Computed values

At the DFT (PBE) level, PdMoGe (No. 129) shows a theoretical density of 9.405 g/cc, an avg. NN distance r$_{NN}$ of 2.609 Å, a lattice parameter a of 3.798 Å, a lattice parameter c of 6.732 Å and an average Mo-site bond length (12 nearest neighbors) of 2.773 Å.
At the DFT (PBE) level, B$_4$SbAs$_2$P (No. 111) shows a theoretical density of 4.980 g/cc, an avg. NN distance r$_{NN}$ of 2.064 Å, a lattice parameter a of 4.873 Å, a lattice parameter c of 4.856 Å and an average B-site bond length (4 nearest neighbors) of 2.110 Å.
At the DFT (PBEsol) level, V$_3$WP$_4$ (No. 164) shows a theoretical density of 7.213 g/cc, an avg. NN distance r$_{NN}$ of 2.376 Å, a lattice parameter a of 3.117 Å, a lattice parameter c of 12.60 Å and an average P-site bond length (6 nearest neighbors) of 2.392 Å.
According to DFT (PBEsol), Al$_2$Ga$_3$PSb$_4$ (No. 44) has a theoretical density of 4.809 g/cc, an avg. NN distance r$_{NN}$ of 2.578 Å, a lattice parameter a of 4.244 Å, a lattice parameter b of 4.249 Å, a lattice parameter c of 29.91 Å and an average P-site bond length (4 nearest neighbors) of 2.459 Å.
At the DFT (PBE) level, Al4PBi2Sb (P3m1) shows a theoretical density of 4.850 g/cc, an avg. NN distance r$_{NN}$ of 2.610 Å, a lattice parameter a of 4.330 Å, a lattice parameter c of 14.31 Å and an average Bi-site bond length (4 nearest neighbors) of 2.726 Å.
According to DFT (PBE), SiGe$_7$ (No. 121) has a theoretical density of 4.746 g/cc, an avg. NN distance r$_{NN}$ of 2.460 Å, a lattice parameter a of 5.726 Å, a lattice parameter c of 11.45 Å and an average Si-site bond length (4 nearest neighbors) of 2.440 Å.
At the DFT (PBE) level, Ti3PdSi4 (Pmmm) (at 16 GPa) shows a theoretical density of 5.682 g/cc, an avg. NN distance r$_{NN}$ of 2.580 Å and an average Pd-site bond length (12 nearest neighbors) of 2.652 Å.
As measured, NbN (Fm-3m) has a density of 8.36 g/cm³ (cubic, theoretical density) and a = 4.391 Å (experiment quoted from Brauer). According to DFT-LDA, NbN (Fm-3m) has a theoretical density of 8.582 g/cc, an avg. NN distance r$_{NN}$ of 2.179 Å, a lattice parameter a of 4.358 Å and a d$_{min}$(Nb–any atom) of 2.179 Å.
According to DFT (PBE), Pb2ZnSTe2 (P3m1) has a theoretical density of 5.889 g/cc, an avg. NN distance r$_{NN}$ of 2.800 Å, a lattice parameter a of 4.156 Å, a lattice parameter c of 14.46 Å and an average Pb-site bond length (4 nearest neighbors) of 3.191 Å.
According to r2SCAN meta-GGA, Sn$_2$SrNaO$_6$ (No. 65) has a theoretical density of 5.611 g/cc, an avg. NN distance r$_{NN}$ of 2.154 Å, a lattice parameter a of 7.952 Å, a lattice parameter b of 8.069 Å, a lattice parameter c of 4.096 Å and an average Sn-site bond length (6 nearest neighbors) of 2.044 Å.
In the lab, CdF2 (Fm-3m) shows a density of 6.33 g/cm³ (298 K). According to PBE+D3(BJ), CdF$_2$ (No. 164) has a theoretical density of 6.109 g/cc, an avg. NN distance r$_{NN}$ of 2.312 Å, a lattice parameter a of 3.710 Å, a lattice parameter c of 10.29 Å and an average F-site bond length (3 nearest neighbors) of 2.312 Å.
At the DFT (PBEsol) level, SnMg$_2$O$_3$ (No. 164) shows a theoretical density of 5.250 g/cc, an avg. NN distance r$_{NN}$ of 2.190 Å, a lattice parameter a of 3.106 Å, a lattice parameter c of 8.152 Å and an average Sn-site bond length (6 nearest neighbors) of 2.502 Å.
According to DFT (PBE), In$_3$Sc$_4$N$_7$ (No. 166) (R$\bar{3}$m atomic arrangement with 43% mixed pairs) has a theoretical density of 6.062 g/cc, an avg. NN distance r$_{NN}$ of 2.282 Å, a lattice parameter a of 3.272 Å and a lattice parameter c of 55.15 Å.
According to rVV10, GeGa2Te4 (R-3m) has a theoretical density of 5.997 g/cc, an avg. NN distance r$_{NN}$ of 2.854 Å, a lattice parameter a of 4.152 Å, a lattice parameter c of 40.21 Å and an average Ga-site bond length (6 nearest neighbors) of 2.961 Å.
At the DFT (PBEsol) level, MoCoNi (I4mm) shows a theoretical density of 9.940 g/cc, an avg. NN distance r$_{NN}$ of 2.493 Å, a lattice parameter a of 2.592 Å, a lattice parameter c of 10.62 Å and an average Mo-site bond length (12 nearest neighbors) of 2.595 Å.
At the DFT (PBEsol) level, Al7P4As3 (Cm) shows a theoretical density of 2.969 g/cc, an avg. NN distance r$_{NN}$ of 2.388 Å, a lattice parameter a of 17.12 Å, a lattice parameter b of 3.934 Å, a lattice parameter c of 9.624 Å and a conventional unit-cell parameter β of 112.0 deg.
When ZrC (Fm-3m) is measured, the density is 6.44 g/cm³ (given as specific gravity) and a = 4.693 Å. At the DFT (PBE) level, B1 ZrC shows a theoretical density of 6.574 g/cc, an avg. NN distance r$_{NN}$ of 2.354 Å, a lattice parameter a of 4.707 Å and an average Zr-site bond length (6 nearest neighbors) of 2.354 Å.
At the PBE+D3(BJ) level, V$_2$SSe$_3$ (No. 156) shows a theoretical density of 5.544 g/cc, an avg. NN distance r$_{NN}$ of 2.431 Å, a lattice parameter a of 3.252 Å, a lattice parameter c of 12.13 Å and an average V-site bond length (6 nearest neighbors) of 2.444 Å.
At the DFT (PBEsol) level, Sn$_2$GeSiN$_4$ (No. 8) shows a theoretical density of 6.226 g/cc, an avg. NN distance r$_{NN}$ of 1.895 Å, a lattice parameter a of 9.052 Å, a lattice parameter b of 5.551 Å, a lattice parameter c of 5.000 Å and a conventional unit-cell parameter β of 123.2 deg.
In the lab, BiSr2 (I4/mmm) shows a density of 5.75 g/cm³ (La2Sb type, X-ray diffraction) and a = 5.01, c = 17.68 Å (diffraction). At the DFT (PBE) level, BiSr$_2$ (No. 139) shows a theoretical density of 5.320 g/cc, an avg. NN distance r$_{NN}$ of 3.453 Å, a lattice parameter a of 5.143 Å, a lattice parameter c of 18.14 Å and a d$_{avg}$ (Sr site to first-shell neighbours) of 3.807 Å.
At the r2SCAN meta-GGA level, Hf$_3$WO$_8$ (No. 12) shows a theoretical density of 9.636 g/cc, an avg. NN distance r$_{NN}$ of 2.041 Å, a lattice parameter a of 9.640 Å, a lattice parameter b of 6.337 Å, a lattice parameter c of 4.780 Å and a conventional unit-cell parameter β of 90.73 deg.
According to DFT (PBE), ZrSiC$_2$ (No. 156) has a theoretical density of 4.421 g/cc, an avg. NN distance r$_{NN}$ of 1.999 Å, a lattice parameter a of 3.326 Å, a lattice parameter c of 11.24 Å and an average Zr-site bond length (4 nearest neighbors) of 2.150 Å.
According to rVV10, AlBSb$_2$ (No. 38) has a theoretical density of 4.647 g/cc, an avg. NN distance r$_{NN}$ of 2.413 Å, a lattice parameter a of 5.974 Å, a lattice parameter b of 3.811 Å, a lattice parameter c of 26.48 Å and a d$_{avg}$ (Sb site to first-shell neighbours) of 2.378 Å.
In experiments on TaPbS2 (P63/mmc), a = 3.3 Å (hexagonal). At the DFT (PBE) level, TaPbS2 (P63/mmc) shows a theoretical density of 8.415 g/cc, an avg. NN distance r$_{NN}$ of 2.608 Å, a lattice parameter a of 3.380 Å, a lattice parameter c of 18.05 Å and an average Pb-site bond length (2 nearest neighbors) of 2.968 Å.
At the DFT (PBEsol) level, HfPt$_2$Si (No. 11) shows a theoretical density of 14.86 g/cc, an avg. NN distance r$_{NN}$ of 2.453 Å, a lattice parameter a of 5.025 Å, a lattice parameter b of 4.237 Å, a lattice parameter c of 6.398 Å and a conventional unit-cell parameter β of 101.8 deg.
At the PBE+D3(BJ) level, ScB5N6 (R32) shows a theoretical density of 2.693 g/cc, an avg. NN distance r$_{NN}$ of 1.507 Å, a lattice parameter a of 4.620 Å, a lattice parameter c of 18.32 Å and an average Sc-site bond length (3 nearest neighbors) of 1.945 Å.
When NiSi (B31 (MnP type), Pnma) is measured, the density is 5.86 g/cm³. At the DFT (PBE) level, CsCl-type NiSi shows a theoretical density of 6.303 g/cc, an avg. NN distance r$_{NN}$ of 2.458 Å, a lattice parameter a of 2.838 Å and a d$_{min}$(Ni–any atom) of 2.458 Å.
According to DFT (PBE), Ti$_2$SrCaO$_6$ (No. 123) has a theoretical density of 4.435 g/cc, an avg. NN distance r$_{NN}$ of 2.109 Å, a lattice parameter a of 3.911 Å, a lattice parameter c of 7.819 Å and an average Sr-site bond length (12 nearest neighbors) of 2.786 Å.
As measured, TiTe2 (P-3m1) has a density of 6.24 g/cm³ and a = 3.767, c = 6.492 Å (single crystal). At the PBE+D3(BJ) level, 1T-TiTe$_2$ (No. 164) shows a theoretical density of 6.678 g/cc, an avg. NN distance r$_{NN}$ of 2.748 Å, a lattice parameter a of 3.695 Å, a lattice parameter c of 6.375 Å and an average Ti-site bond length (6 nearest neighbors) of 2.748 Å.
According to DFT (PBEsol), WSnO$_5$ (No. 38) has a theoretical density of 6.462 g/cc, an avg. NN distance r$_{NN}$ of 1.902 Å, a lattice parameter a of 3.818 Å, a lattice parameter b of 3.806 Å, a lattice parameter c of 13.53 Å and an average Sn-site bond length (6 nearest neighbors) of 2.108 Å.
According to DFT (PBEsol), HgSrF$_3$ (No. 161) has a theoretical density of 6.108 g/cc, an avg. NN distance r$_{NN}$ of 2.424 Å, a lattice parameter a of 6.315 Å, a lattice parameter c of 16.30 Å and an average Sr-site bond length (6 nearest neighbors) of 2.419 Å.
According to DFT (PBEsol), GeSn$_2$C$_3$ (No. 12) has a theoretical density of 6.452 g/cc, an avg. NN distance r$_{NN}$ of 1.852 Å, a lattice parameter a of 20.61 Å, a lattice parameter b of 2.739 Å, a lattice parameter c of 6.385 Å and a conventional unit-cell parameter β of 98.62 deg.